First-principles data

Compound, Symmetry, Case, Method, Volume [Å³ per atom], measured
YFe4Cu3O12, "Im-3, cubic", ferromagnetic alignment, LDA, 9, "YFe4Cu3O12 (Im-3): volume = 9.76 Å³/atom (300 K, diffraction)"